In experiments on Au2Al (γ), the formation enthalpy is -104.7 kJ/mol. MoSi2-type Au$_{2}$Al (no spin) was studied in r2SCAN, where its energy of formation equals -0.31 eV/atom.
cubic Pd$_{32}$P (Pm-3m, no. 221) (no spin) was studied in r2SCAN, where its volume equals 15.0 Å³/atom.
Within HSE06, cubic PbTiO$_{3}$ (Pm-3m, no. 221) is found to have a complexity factor of the electrons in HSE06 of 11.5, an electron mass in HSE06, in the lightest direction of 0.74 mₑ, an electron mass in HSE06, in the heaviest direction of 0.74 mₑ, a least vertical distance from the electrons' band to the next, near its edge, in HSE06 of 0.00 eV, an assured complexity factor of the electrons in HSE06 of 5.7 and an assured density-of-states mass of the electrons in HSE06 of 2.36 mₑ.
cubic In$_{16}$As$_{15}$N (I-43m, no. 217) was studied in r²SCAN+rVV10, where its net moment equals 0.00 μB/atom.
Within r²SCAN+rVV10, a tetragonal AgHg$_{2}$BS$_{4}$(103) slab (I-4, no. 82) (remark: perhaps lowered by a distortion) is found to have a surface energy of 0.45 J/m2.
Within r²SCAN+rVV10, an orthorhombic YPdGa$_{2}$(112) slab (Cmcm, no. 63) is found to have a surface energy of 1.54 J/m2.
hexagonal ErCuPb (P6$_{3}$mc, no. 186) was studied in r2SCAN, where its volume equals 21.8 Å³/atom.
In the lab, Ba3SnO (Pm-3m) shows a volume of 32.34 Å³/atom (diffraction). Ba3SnO (Imma) was studied in HSE06, where its volume equals 32.7 Å³/atom.